Formula, Symmetry, Case, Method, Remark, Result, expt.
Fe2CoPt2Ni, P4mm, -, r²SCAN+rVV10, -, density of states within about 0.2 eV of the Fermi level 0.831 states/eV per atom; spin polarisation near the Fermi level -66.41 %; largest spin moment on one atom 3.244 μB, -
Ba2TiSnS6, P4mm, -0.8% biaxial strain in the (001) plane, DFT-HSE06, -, calculated smallest direct gap 0.719 eV, -
C12H10Cl2ZnN2O4, P-1, under uniaxial strain of -1.5% in the [100] direction, rVV10, doubtful: the cell isn't fully relaxed, "hole mass (harmonic mean over directions) 1.407 m_e; energy relative to the unstrained cell 0.273 meV/atom; uniaxial stress, positive in tension -0.476 GPa", -
MnAl12, Im-3, -, PET-OMAD-S (machine-learned potential), -, volume 16 Å³/atom, -
In5AsAlP7, R3m, -2% biaxial strain in the (0001) plane, DFT-PBEsol, -, "density of states within about 0.4 eV of the Fermi level 0.172 states/eV per atom; energy relative to the unstrained cell 9.578 meV/atom; mean in-plane stress, positive in tension -3.191 GPa", -
Hf2VNi3, R-3m, -, DFT-PBEsol, -, volume 14 Å³/atom, -
PbBF5, Pmn21, -, WC, -, formation energy -2.7 eV/atom, -
In2SeS, P-6m2, +2% biaxial strain in the (0001) plane, DFT (LDA), -, volume 27 Å³/atom, -
C12H4N2Se2, P-1, -, r²SCAN+D3(BJ), -, mean electron effective mass 1.76 m_e, -
Lu4Sc2IrO12, P1, -, DFT-HSE06, -, calculated band gap 2.0 eV, -
Co2Ir4GaAl, P4/mmm, -, DFT (LDA), doubtful, magnetocrystalline anisotropy (positive for an easy axis) 0.042 meV/atom; magnetocrystalline anisotropy per volume (positive for an easy axis) 0.522 MJ/m³, -
S, C2/c, +0.75% biaxial strain in the (100) plane, HSE06+D3, -, volume 28 Å³/atom, unstrained S (Fddd): volume 25.32 Å³/atom (diffraction)
IrPd3, Pm-3m, -, DFT-HSE06, doubtful, mean Fermi velocity 5.554 10⁵ m/s, -
BaFeO2H, P4/mmm, -, MACE-MPA-0 (machine-learned potential), -, bulk modulus 118 GPa, -
Hf2ZrO, Cc, +0.5% biaxial strain in the (001) plane, HISS, -, calculated band gap 0.0 eV, -
MoCu3S4, P-43m, -, DFT (LDA), doubtful: it includes the strain energy of another functional's geometry, formation energy -0.4 eV/atom, -
BaLaSe2F, P4/nmm, -, PET-MAD-S 1.6+D3(BJ) (machine-learned potential), without LO-TO splitting, highest zone-center phonon frequency 305 cm-1, -
chalcopyrite CuBSe2, I-42d, -4.5% biaxial strain in the (001) plane, PET-MAD-S 1.6+D3(BJ) (machine-learned potential), -, volume 16 Å³/atom, -
Cd3Hg2S3Te2, I-4m2, -, PBEsol+D3, -, volume 28 Å³/atom, -
TaPtCoZn, F-43m, -, DFT-PBEsol, not the ground state, volume 14 Å³/atom, -
NbIr2Rh, Cmcm, -, DFT-PBEsol, -, density of states within about 0.2 eV of the Fermi level 0.446 states/eV per atom, -
C8H10ClNO, P-1, -, evGW@r²SCAN, -, calculated band gap 6.2 eV, -
Pd3Au4, Immm, -, MACE-MPA-0 (machine-learned potential), -, formation energy -0.1 eV/atom, -
TiPt2S5Se, P3m1, -, DFT (LDA), -, density of states within about 0.2 eV of the Fermi level 0.121 states/eV per atom, -
Cs2PtF6, P-3m1, +0.75% shear strain between [1-100] and [11-20], CHGNet 0.3.0 (machine-learned potential), -, energy relative to the unstrained cell 0.031 meV/atom; shear stress 0.064 GPa, -
Cd2GeS4, I-42m, -, MACE-MPA-0 (machine-learned potential), -, lowest optical phonon at the zone centre (negative if imaginary) 51.36 cm⁻¹, -
C6H4BClF3PO2, C2/c, -, rVV10, -, lowest optical phonon at the zone centre (negative if imaginary) 11.61 cm⁻¹, -
Ni9ZnBi2, P4/mmm, -, DFT-r2SCAN, -, net magnetic moment 0.1 μB/atom, -
TlCuF3, Pm-3m, -, r²SCAN+rVV10, -, density of states within about 0.2 eV of the Fermi level 0.204 states/eV per atom; spin polarisation near the Fermi level -100 %; largest spin moment on one atom 0.776 μB, -
AsCl3, R-3, pressurized to 6 GPa, HSE06+D3, -, volume 22 Å³/atom, -
C4H4GaI3N2, P-1, "-3.6% biaxial strain parallel to (010), zero out-of-plane strain", HSE06+D3(BJ), -, calculated band gap 3.2 eV, -
ScMnC2, P4/nmm, -, DFT-PBEsol, -, lowest optical phonon at the zone centre (negative if imaginary) 106.3 cm⁻¹, -